Simulation summary

2H delafossite AlAuO2 / r2SCAN meta-GGA / volume: 11.1 Å³/atom
CuInSe2 (P3m1) / r2SCAN meta-GGA / volume: 22.3 Å³/atom [experiment: CuInSe2 (I-42d): volume 24.26 Å³/atom (diffraction)]
MnBr2 (No. 137) / r2SCAN+U+rVV10 / magnetic moment: 0.00 μB/atom
HfFe2N3 (No. 160) / r2SCAN meta-GGA / density: 7.92 g/cm³ / energy above competing phases: 75 meV/atom / cohesive energy: 5.74 eV/atom